Calculated properties

When MnFe₂ (space group Fmmm, #69) is calculated with MEAM (force field), the average volume per atom is 11.9 Å³ per atom.

We ran SevenNet-0 (machine-learned potential) on Zn2In2As2SeS (space group Pm) (2 + 2 superlattice) and found that its average volume per atom is 26.1 Å³ per atom.

We ran r2SCAN meta-GGA on LaAuO₃ (space group Ama2, #40) and found that its average volume per atom is 15.1 Å³ per atom. When LaAuO3 (Pbcm) is measured, the volume is 15.02 Å³/atom (diffraction).

We ran PET-MAD-S 1.6 (machine-learned potential) on Nb₂S₃ (space group P2₁/m, #11) and found that its modulus of rigidity (Hill average) is 40.98 GPa, its Young's modulus (Voigt–Reuss–Hill average) is 106.3 GPa, its highest zone-center phonon frequency of the computed cell is 408.9 1/cm, its ν (Hill average) is 0.297, its longitudinal acoustic velocity (polycrystalline average) is 5.252 km s⁻¹ and its shear sound speed (polycrystalline) is 2.823 km s⁻¹.

We ran PET-OMat-S (machine-learned potential) on Ni₂Sn₂Al (space group P-3m1, #164) and found that its elastic constant C44 is 20.95 GPa, its highest zone-center phonon frequency of the computed cell is 259.7 1/cm, its ν (Hill average) is 0.361, its longitudinal acoustic velocity (polycrystalline average) is 4.042 km s⁻¹, its shear sound speed (polycrystalline) is 1.886 km s⁻¹ and its θ_D from elastic constants is 245.1 K.

When Cu₆SiGe (space group Pmm2, #25) (m/n superlattice, m = 1, n = 1) is calculated with r2SCAN meta-GGA, the ΔE_f is -0.02 eV per atom.

We ran PET-OMAD-S (machine-learned potential) on CsRbMgCdSb2 (space group Pm) (2 + 2 superlattice) and found that its modulus of rigidity (Hill average) is 11.68 GPa, its Young's modulus (Voigt–Reuss–Hill average) is 29.12 GPa, its ν (Hill average) is 0.246, its longitudinal acoustic velocity (polycrystalline average) is 2.676 km s⁻¹, its shear sound speed (polycrystalline) is 1.553 km s⁻¹ and its θ_D from elastic constants is 158.1 K.

When B19 TiAu martensite is calculated with AM05, the electronic density of states near the Fermi level (within about 0.4 eV) is 1.124 states/eV per atom, the spin polarization P close to the Fermi level is 4.65 % and the largest atomic spin magnetic moment is 0.313 μ_B. In the lab, it shows an ordered moment of 0.15 μB (orthorhombic Pmma, for Ti, neutron diffraction).

We ran SevenNet-l3i5 (machine-learned potential) on Al₂PBi (space group R-3m, #166) and found that its average volume per atom is 21.4 Å³ per atom.

We ran vdW-DF2 on CuAuAgIn (space group P21/m) (2 + 2 superlattice) and found that its electronic density of states near the Fermi level (within about 0.4 eV) is 0.307 states/eV per atom.

We ran HISS on Ca2La2Zn2Al (space group R-3m) (2 + 2 superlattice) and found that its average volume per atom is 29.7 Å³ per atom.

When Ti6SnPb (space group P-3) (3 + 3 superlattice) is calculated with r2SCAN+rVV10, the ΔE_f is -0.25 eV per atom.